- AlIn₂GaP₃Sb (Pm), +0.8% (001) biaxial strain: HSE average volume per atom 25.4 Å^3/atom
- C5OsSe5 (C2/c): rVV10 average electron effective mass 1.79 m₀
- RuPtCuAl (F4̄3m): MVS (remark: doubtful: the average over energy may be far from the value at the Fermi level itself, and can even change the other way) N(E) within ~0.2 eV of EF 0.772 states/eV per atom
- Hf₂ZrO (Cc), (001) in-plane biaxial strain of +1%, no out-of-plane cell relaxation: r²SCAN+D3(BJ) calculated E_gap 0.00 eV
- HfVSe3Te (P3m1): vdW-DF2 average volume per atom 27.6 Å^3/atom
- FePbGe (P4₂/mcm): r²SCAN N(E) within ~0.4 eV of EF 0.563 states/eV per atom, spin polarization P close to the Fermi level -30.58 %, largest on-site spin moment 2.825 μ_B, energy per atom referenced to the Ima2 atomic arrangement 3.274 meV/atom
- C₂₂H₁₀Cl₄N₂ (P1̄), at p = 2 GPa: PET-MAD-S 1.6+D3(BJ) (machine-learned potential) average volume per atom 11.0 Å^3/atom [experiment: C22H10Cl4N2 (P-1) at ambient pressure: volume = 12.57 Å³/atom (174 K, diffraction)]
- Co₃Pt₄Cu₅ (P3m1), uniaxially strained by -0.75% along [112̄0]: r²SCAN average volume per atom 12.9 Å^3/atom
- Lu2ScAlO6 (C2/m): GGA-PBEsol reciprocal of the direction-averaged inverse hole effective mass 1.200 m₀, shear modulus (VRH average) 72.20 GPa, VRH Young's modulus 191.4 GPa, νH 0.326, vL (polycrystal) 5.972 km s⁻¹
- Pd12AuSn3 (P4/mmm): GGA-PBEsol average volume per atom 15.5 Å^3/atom
- GeI3 (R-3), +3% biaxial strain in the (10-10) plane, other dimensions held: HSE06+D3 average nearest-neighbor distance 2.503 Å, smallest first-neighbour distance of iodine 2.512 Å, longest I–neighbour distance in the first coordination sphere 2.515 Å
- Ti₄InSn (P6̄m2): vdW-DF3-opt1 average volume per atom 17.9 Å^3/atom
- CdAg₃ (Pm3̄m): r²SCAN N(E) within ~0.2 eV of EF 0.261 states/eV per atom, mean Fermi velocity ⟨vF⟩ 13.36 10⁵ m/s, shear modulus (VRH average) 27.46 GPa, VRH Young's modulus 75.20 GPa, single-crystal elastic constant C11 114.5 GPa, single-crystal elastic constant C12 86.75 GPa
- Y₃PBi₂ (P3̄m1): HSE calculated E_gap 0.00 eV
- WRu₂Ni₃Al₄ (P4mm): SevenNet-0 (machine-learned potential) bulk modulus B0 207 GPa
- La₄Au₃Cu (Pmm2): r²SCAN average volume per atom 27.1 Å^3/atom
- Ga₆Al₂P₅Sb₃ (R3m), +1.6% (112̄0) biaxial strain: r²SCAN energy difference ΔE with respect to the unstrained lattice 5.403 meV/atom, average in-plane stress (tensile positive) 2.342 GPa
- LiNbRhTl (F-43m): BLYP calculated minimum direct energy gap 0.827 eV
- Ni₂Cu₂Al₃ (I4mm), +1.2% (001) biaxial strain: GGA-PBEsol average volume per atom 12.1 Å^3/atom
- GaAlPSb (P3m1), +2.25% shear strain between [0001] and [11-20]: GGA-PBEsol energy difference ΔE with respect to the unstrained lattice 1.053 meV/atom, shearing stress 0.608 GPa
- ScSCl (Pmmn): B1WC calculated E_gap 3.14 eV
- rhombohedral CsPbF₃: DFT-LDA average volume per atom 20.3 Å^3/atom [experiment: volume = 21.84 Å³/atom (diffraction)]
- LiScPb2O6 (R3): HSE calculated E_gap 2.22 eV
- FePdPtAu₅ (Pmm2): EAM (force field) (remark: not the ground state) minimum optical phonon frequency ω_min at the Γ point (imaginary modes negative) 63.92 cm-1